Task: estimate the optPBE-vdW result for Sr2ScBiO6 (R-3).
Answer: formation energy -2.67 eV/atom

Q: What does N12 give for tetragonal SrVNiAs₂ (I4̄m2)?
A: The formation energy is -0.68 eV/atom.

Task: estimate the HSE result for tetragonal SnPb₃S₈ (P422) (remark: doubtful: it includes the strain energy of another functional's geometry).
Answer: formation energy -0.28 eV/atom

Q: What does GW (G0W0@HSE06) give for Ba3Sc2O6 (I4/mmm)?
A: The calculated smallest direct gap is 3.630 eV.

Task: estimate the r²SCAN result for Ga4PSb3 (Cm) (-0.8% biaxial strain in the (001) plane).
Answer: volume 26.3 Å³/atom

Q: What does rVV10 give for SnB2O3H2 (P31m)?
A: The formation energy is -1.49 eV/atom.

Q: What does DD-PBE0 give for monoclinic CsGaTe₂ (C2)?
A: The calculated band gap is 3.02 eV.

Q: What does r²SCAN give for monoclinic InHgBi₂As₂ (Pm)?
A: The lattice constant a is 5.588 Å, the lattice constant b is 4.118 Å, the lattice constant c is 7.155 Å, the density is 8.907 g/cm³, the mean distance to the nearest neighbour is 2.882 Å and the β of the conventional cell is 90.73 °.

Task: estimate the SevenNet-0 (machine-learned potential) result for trigonal AgSnGaF₆ (P312) ((112̄0) plane strained biaxially by -1%).
Answer: energy relative to the unstrained cell 0.004 meV/atom and mean in-plane stress, positive in tension -0.038 GPa

Task: estimate the GGA-PBEsol result for MgZnHg2S4 (I-42m) (remark: doubtful).
Answer: mean electronic relative permittivity 7.299 and long-wavelength refractive index (mean over directions) 2.702

Q: What does PET-OMat-S (machine-learned potential) give for tetragonal TiPtAg (I4mm)?
A: The volume is 16.5 Å³/atom.

Task: estimate the SCAN result for Ta3Ti2CN4 (P-6m2).
Answer: density of states within about 0.2 eV of the Fermi level 0.327 states/eV per atom, spin polarisation near the Fermi level 45.20 % and largest spin moment on one atom 0.512 μB

Q: What does TASK give for rhombohedral Pb₃SiO₆ (R3̄) (remark: doubtful)?
A: The hole mass (harmonic mean over directions) is 0.965 m_e.

Q: What does r2SCAN+SOC give for orthorhombic TaMoIrPt (Pmmm)?
A: The formation energy is -0.55 eV/atom.

Task: estimate the GGA-PBEsol result for hexagonal AgAlO₂ (P6₃/mmc) ((112̄0) plane strained biaxially by +1.5%).
Answer: volume 11.2 Å³/atom
As measured, unstrained AgAlO2 (P63/mmc) has a volume of 11.09 Å³/atom (diffraction).

Q: What does LDA give for orthorhombic HgMg₃Se₄ (Amm2)?
A: The calculated band gap is 0.99 eV.

Q: What does r²SCAN give for Ta2Co (I4/mcm) (-2% biaxial strain in the (110) plane) (remark: doubtful: the average over energy may be far from the value at the Fermi level itself, and can even change the other way)?
A: The density of states within about 0.2 eV of the Fermi level is 0.801 states/eV per atom.

Task: estimate the r2SCAN+D3(BJ)-ATM result for tetragonal Ba₂ScAgO₄ (P4/mmm) (remark: without LO-TO splitting).
Answer: highest zone-center phonon 617 cm-1

Q: What does CHGNet 0.3.0 (machine-learned potential) give for rhombohedral NbAgCo₃Ni (R3m) (remark: without LO-TO splitting)?
A: The highest zone-center phonon is 257 cm-1.

Task: estimate the GGA-PBEsol result for 4H-Ge (initially P63/mmc).
Answer: lowest optical phonon at the zone centre (negative if imaginary) 46.85 cm⁻¹, mean lattice thermal conductivity at 300 K 36.79 W/(m K), lattice thermal conductivity across the c axis at 300 K 38.22 W/(m K), lattice thermal conductivity along the c axis at 300 K 33.93 W/(m K) and mean lattice thermal conductivity at 300 K with a single isotope of each element 40.80 W/(m K)
When Ge (Fd-3m) is measured, the thermal conductivity is 59 W/(m K) (300 K). When Ge (diamond, Fd-3m) is measured, the thermal conductivity is 58.6 W/(m K) and the thermal conductivity is 0.6 W/(cm K).

Q: What does GFN1-xTB (tight binding) give for BeSe (P42/mnm)?
A: The lowest optical phonon at the zone centre (negative if imaginary) is 56.72 cm⁻¹.

Q: What does TM give for cubic LiZrIrGe (F4̄3m)?
A: The electron effective mass is 0.49 m_e.

Task: estimate the HSEsol+SOC result for Rh3Ga (Pm-3m).
Answer: density of states within about 0.2 eV of the Fermi level 0.595 states/eV per atom and mean Fermi velocity 4.378 10⁵ m/s

Q: What does r²SCAN give for trigonal CsPbO₆I (P312) (constrained to the CsGeO₆I lattice)?
A: The calculated band gap is 3.22 eV.

Task: estimate the PET-MAD-S 1.6 (machine-learned potential) result for RbBaF3 (R3c) (remark: without LO-TO splitting).
Answer: highest zone-center phonon 355 cm-1

Q: What does r2SCAN+D3(BJ) give for LiNaMoO4 (I-4) (remark: without LO-TO splitting)?
A: The highest zone-center phonon is 915 cm-1.

Q: What does r²SCAN give for tetragonal Mg₂ZnO₃ (I4/mmm) (+1.6% [001] uniaxial strain)?
A: The lattice constant a is 2.976 Å, the lattice constant c is 12.86 Å, the density is 4.722 g/cm³, the mean distance to the nearest neighbour is 2.105 Å, the shortest distance from O to its first shell of neighbours is 2.104 Å and the longest distance from O to its first shell of neighbours is 2.167 Å.

Q: What does PET-OMat-S (machine-learned potential) give for rhombohedral Ge₃Si₂ (R3̄m) (remark: without LO-TO splitting)?
A: The highest zone-center phonon is 456 cm-1.

Task: estimate the BLYP result for tetragonal Na₂Bi₂O₂SSe (P4mm) (-1.5% [001] uniaxial strain).
Answer: calculated band gap 0.77 eV

Q: What does r2SCAN+D3(BJ) give for monoclinic BiPTe (C2/m) (at 1 GPa)?
A: The calculated band gap is 0.00 eV.

Q: What does HSE give for orthorhombic Cd₂MgS₂Te (Imm2)?
A: The formation energy is -0.89 eV/atom.

Q: What does BEEF-vdW give for orthorhombic Ba₂MgO₃ (Immm)?
A: The calculated smallest direct gap is 2.366 eV.